- W2RuCo5 in Amm2: DFT (LDA) DOS near EF (about ±0.2 eV) 0.899 states/eV per atom
- PbFeCa2O6 in I4/m, on the lattice of Sr2FePbO6: hybrid DFT (HSE06) DOS near EF (about ±0.2 eV) 0.061 states/eV per atom, spin polarisation in the vicinity of the Fermi level 72.88 %, highest spin magnetic moment among all atomic sites 3.492 μB
- ZrHfB4 in P6/mmm, -3% biaxial strain in the (10-10) plane, other dimensions held: r²SCAN+D3(BJ)-ATM DOS near EF (about ±0.2 eV) 0.094 states/eV per atom, energy difference ΔE with respect to the unstrained lattice 40.03 meV atom⁻¹, mean in-plane normal stress in the tension-positive convention -22.89 GPa
- AgTiF6 in Fm-3m: DFT (PBEsol) DOS near EF (about ±0.2 eV) 0.655 states/eV per atom
- AgCu2Sb4 in R-3m: mBEEF (remark: doubtful) DOS near EF (about ±0.2 eV) 0.475 states/eV per atom
- CrRu5Si4 in P4/mmm: AM05 (remark: not the ground state) DOS near EF (about ±0.2 eV) 0.419 states/eV per atom, highest spin magnetic moment among all atomic sites 1.885 μB
- CoZr2Si2 in C2/m, +0.75% uniaxial strain along [001]: DFT (r2SCAN) DOS near EF (about ±0.2 eV) 0.671 states/eV per atom, energy difference ΔE with respect to the unstrained lattice 0.680 meV atom⁻¹, uniaxial stress σ (positive in tension) 1.871 GPa
- B20 NiSi in P213, +3% shear strain between [001] and [110]: DFT (PBEsol) DOS near EF (about ±0.2 eV) 0.332 states/eV per atom, energy difference ΔE with respect to the unstrained lattice 2.427 meV atom⁻¹, tangential stress 2.162 GPa
- FeB2 (iron diboride) in P6/mmm: BLYP (remark: doubtful: it relaxed to a cell whose proportions differ from the given one's by over 8%) DOS near EF (about ±0.2 eV) 1.004 states/eV per atom, mean magnitude of the group velocity on the Fermi surface 2.048 10⁵ m/s, spin polarisation in the vicinity of the Fermi level -59.32 %, highest spin magnetic moment among all atomic sites 0.889 μB
- PtTa4Ti5 in P4/mmm: hybrid DFT (HSE06) DOS near EF (about ±0.2 eV) 1.067 states/eV per atom
- Hf2VS6 in R-3, at 1 GPa: r²SCAN+D3(BJ) (remark: doubtful) DOS near EF (about ±0.2 eV) 0.359 states/eV per atom
- Au4Pt2Ca in I4/mmm, -2.4% uniaxial strain along [110]: HISS DOS near EF (about ±0.2 eV) 0.262 states/eV per atom
- Be2Hf in P6/mmm, +2.25% uniaxial strain along [11-20]: HSE12s DOS near EF (about ±0.2 eV) 0.412 states/eV per atom, mean magnitude of the group velocity on the Fermi surface 6.496 10⁵ m/s, energy difference ΔE with respect to the unstrained lattice 5.093 meV atom⁻¹, uniaxial stress σ (positive in tension) 5.399 GPa
- Ni4Co3Fe in Immm, +1.6% biaxial strain in the (100) plane, other dimensions held: DFT (r2SCAN) DOS near EF (about ±0.2 eV) 0.808 states/eV per atom, spin polarisation in the vicinity of the Fermi level -65.40 %, highest spin magnetic moment among all atomic sites 2.996 μB, energy difference ΔE with respect to the unstrained lattice 6.904 meV atom⁻¹, mean in-plane normal stress in the tension-positive convention 6.545 GPa
- Pt5Ag3 in R-3m: hybrid DFT (HSE06) (remark: doubtful) DOS near EF (about ±0.2 eV) 0.386 states/eV per atom
- MoC (molybdenum monocarbide) in P6_3/mmc: GW (G0W0@PBE) DOS near EF (about ±0.2 eV) 0.396 states/eV per atom, mean magnitude of the group velocity on the Fermi surface 4.484 10⁵ m/s
- PtTi2ZrSi4 in Pm, +1.6% biaxial strain in the (001) plane: optPBE-vdW DOS near EF (about ±0.2 eV) 0.533 states/eV per atom
- AuPd3Ta4 in Pm, -0.5% biaxial strain in the (100) plane: DFT (r2SCAN) DOS near EF (about ±0.2 eV) 0.662 states/eV per atom
- Al3Cu2PtSc3 in P-62m: AM05 DOS near EF (about ±0.2 eV) 0.568 states/eV per atom
- Fe3N (triiron nitride) in P6_322: MS1 DOS near EF (about ±0.2 eV) 0.611 states/eV per atom, spin polarisation in the vicinity of the Fermi level -45.96 %, highest spin magnetic moment among all atomic sites 2.226 μB; vs expt.: ordered moment 2.2 μB (powder, for Fe, 4.2 K, time-of-flight neutron diffraction)
- PtZr4Si4 in C2/m: OFR2 DOS near EF (about ±0.2 eV) 0.527 states/eV per atom
- MnRu3Co2 in Amm2: DFT (r2SCAN) DOS near EF (about ±0.2 eV) 1.090 states/eV per atom
- Au2PbBaAs2 in P-3m1, +1.6% biaxial strain in the (11-20) plane: hybrid DFT (HSE06) DOS near EF (about ±0.2 eV) 0.116 states/eV per atom
- WNb2S2Se4 in P3m1: r²SCAN+D3(BJ) DOS near EF (about ±0.2 eV) 0.579 states/eV per atom